First-principles data

hybrid DFT (HSE06) run on alpha-V2O5 [Pmmn], substitutional yttrium impurity at the vanadium site, 1 in every 8 substituted (remark: doubtful: it relaxed to a cell whose proportions differ from the given one's by over 8%) finished: calculated widest gap in the density of states around EF = 3.214 eV, calculated HOMO-LUMO gap = 3.214 eV, M_tot per cell = 2 μB, largest on-site spin moment = 1.472 μB; vs measured: undoped V2O5 (Pmmn): band gap = 2.3 eV
hybrid DFT (HSE06) run on Ga2AlN3 [P-4m2], C substituting for N (site 1 of 3), 1 in 24 (remark: doubtful) finished: calculated widest gap in the density of states around EF = 2.307 eV, M_tot per cell = 1 μB, largest on-site spin moment = 0.310 μB; vs measured: Ga2AlN3 (alloy, P63mc): band gap = 4.09 eV (film, photoluminescence peak)
hybrid DFT (HSE06) run on orthorhombic CaTiO3 [Pnma] finished: calculated widest gap in the density of states around EF = 3.908 eV, calculated HOMO-LUMO gap = 3.908 eV; vs measured: band gap = 3.49 eV (perovskite, commercial sample)
DD-r2SCANH run on AgAlS2 [P3m1], Mo substituting for Ag, 1 in 9 finished: calculated widest gap in the density of states around EF = 1.890 eV, calculated HOMO-LUMO gap = 1.890 eV, M_tot per cell = 5 μB, largest on-site spin moment = 3.193 μB; vs measured: undoped AgAlS2 (chalcopyrite, I-42d): band gap = 3.13 eV
M06-SX run on PbCdOCl2 [P21/c] finished: calculated widest gap in the density of states around EF = 4.742 eV, calculated HOMO-LUMO gap = 4.742 eV
MS1 run on Rb4SSe [P4/mmm] finished: calculated widest gap in the density of states around EF = 2.416 eV, calculated HOMO-LUMO gap = 2.416 eV
hybrid DFT (HSE06) run on ordered Cd0.4Zn0.6Te [R3m] finished: calculated widest gap in the density of states around EF = 1.695 eV, calculated HOMO-LUMO gap = 1.695 eV; vs measured: Cd0.4Zn0.6Te (alloy, zinc blende, F-43m): optical gap = 1.7 eV (film, direct; thermally evaporated, annealed at 400 C in Ar, UV-VIS-NIR spectroscopy)
B1WC run on rhombohedral LaAlO3 [R-3c], substitutional lead impurity at the aluminum site, 25% Pb-doped finished: calculated widest gap in the density of states around EF = 2.013 eV, calculated HOMO-LUMO gap = 0.828 eV, M_tot per cell = 0.998 μB, largest on-site spin moment = 0.294 μB; vs measured: undoped LaAlO3 (perovskite, R-3c): band gap = 5.6 eV